When LiCu3BrCl3 (R3m) is calculated with r2SCAN+rVV10, the elastic shear modulus is 9 GPa and the modulus of elasticity in tension is 25 GPa.
We ran PBE on PrRu₂In₂B (P4/mmm) (remark: 4f moments left out) and found that its net magnetic moment μ is 0.00 μB/atom.
We ran r2SCAN on LiBaF3 (P63/mmc) and found that its density ρ is 5.29 g/cm^3 and its atomisation energy per atom is 5.04 eV/atom. Experiment gives LiBaF3 (Pm-3m) a density of 5.2 g/cm³.
When potassium hexachlorotantalate(IV) (I4/mmm) is calculated with r2SCAN+rVV10, the theoretical minimum direct band gap is 0.40 eV.
When Rb₂TcI₆ (Fm-3m) is calculated with r2SCAN, the μ_0M (r2SCAN) is 0.00 T.
We ran r2SCAN on Li₃AuSe₂ (Ibam) and found that its net magnetic moment μ is 0.00 μB/atom.
We ran PBE on HfPd3 (Pm-3m) and found that its bulk elastic modulus is 179 GPa.
When LiAl₂SbO₆ (R3) is calculated with r2SCAN, the density ρ is 4.92 g/cm^3 and the decomposition energy (negative if stable) is 40 meV atom⁻¹.
We ran HSE06 with spin-orbit coupling on tetragonal LaBiOS₂ and found that its theoretical bandgap is 0.68 eV. Experimentally, LaBiOS2 (P4/nmm) has a band gap of 1.1 eV (layered BiS2-type, ceramic, 300 K, ultraviolet photoemission).
We ran r2SCAN+U+rVV10 on RbVWCl₆ (Cm) and found that its density ρ is 3.40 g/cm^3.
When RbKMnF6 (F-43m) is calculated with r2SCAN+U, the E_f is -2.93 eV/atom.
We ran PBEsol on CaCu2O4 (I41/a) and found that its net magnetic moment μ is 0.00 μB/atom.
We ran r2SCAN+rVV10 on RbAuTiTe₃ (P2₁/m) and found that its E_f is -0.77 eV/atom.
We ran r2SCAN+U on NiMn₂PtO₆ (Cmmm) and found that its net magnetic moment μ is 0.43 μB/atom.
We ran r2SCAN on Sc₃Ir₃BeSi₂ (P-62m) and found that its density ρ is 9.56 g/cm^3, its decomposition energy (negative if stable) is 33 meV atom⁻¹, its atomisation energy per atom is 6.26 eV/atom and its N(EF) is 0.34 per eV per atom.
When LaCuSeS (P1) is calculated with r2SCAN, the theoretical bandgap is 1.26 eV.
We ran r2SCAN+rVV10 on CdMn4Se5 (I-4) and found that its density ρ is 4.77 g/cm^3 and its atomisation energy per atom is 3.73 eV/atom.
We ran r2SCAN on CrNiSi (Pnma) (spin-restricted) and found that its average volume per atom is 11.4 Å3/atom.
We ran r2SCAN on sodium arsenide (P6₃cm) and found that its E_f is -0.55 eV/atom. In the lab, Na3As (P63cm) shows a formation enthalpy of -200 kJ/mol (powder, experimental enthalpy quoted from thermochemical tables).
We ran r2SCAN+rVV10 on CeCuNSe (P4/nmm) and found that its density ρ is 7.32 g/cm^3, its decomposition energy (negative if stable) is -7 meV atom⁻¹ and its atomisation energy per atom is 5.30 eV/atom.
We ran DD-r2SCANH with spin-orbit coupling on sodium lanthanum oxide (I4₁/amd) and found that its theoretical bandgap is 5.87 eV.
When CrV₂N₃ (P-62m) is calculated with PBE, the average volume per atom is 8.4 Å3/atom.
When LiTl₂ScCl₆ (Fm-3m) is calculated with r2SCAN, the electronic part of the relative permittivity at the r²SCAN level is 3.76.
We ran HSE06 on AgInSe2 (Pna21) and found that its theoretical minimum direct band gap is 1.04 eV. In the lab, AgInSe2 (chalcopyrite, I-42d) shows a band gap of 1.22 eV (300 K, optical absorption).